DFT results

crystal & space group & system & functional & remark & result & measured \\
\hline
LiNbO3-type ZnGeO3 & - & - & HSE06 & doubtful: it includes the strain energy of another functional's geometry & energy per atom referenced to the R-3 structure 72.38 meV per atom & - \\
TiO2-B & - & - & PBEsol & without LO-TO splitting & highest optical phonon frequency at Γ 837 cm-1 & TiO2 (C2/m): highest zone-centre phonon 857 cm⁻¹ (nanostructure, Raman spectroscopy) \\
ordered AlAs0.6Sb0.4 & #44 & using the Ga5As3Sb2 cell parameters & HSE06 & - & calculated band gap 1.36 eV & - \\
ordered GeS0.6Se0.4 & #12 & - & r²SCAN & - & ΔH_f -0.14 eV atom⁻¹ & - \\
Cs2Mg2SbBi & P4mm & - & vdW-DF & - & V/N 40.0 Å³ per atom & - \\
Mg-Y-Sc compound MgY2Sc & #123 & - & PET-MAD-S 1.6 (machine-learned potential) & - & C44 38.86 GPa; ν_VRH 0.336; isotropic aggregate V_P 4.023 km/s; polycrystalline shear wave velocity 2.000 km/s; Θ_D (elastic) 218.4 K & - \\
ScBiSbInO6 & R3 & - & r²SCAN & - & C44 26.59 GPa; maximum phonon frequency at Γ (simulation cell) 692.0 cm-1; ν_VRH 0.207; isotropic aggregate V_P 3.817 km/s; polycrystalline shear wave velocity 2.319 km/s; Θ_D (elastic) 310.0 K & - \\
SrCa3Li2 & P4mm & - & OFR2 & - & V/N 36.4 Å³ per atom & - \\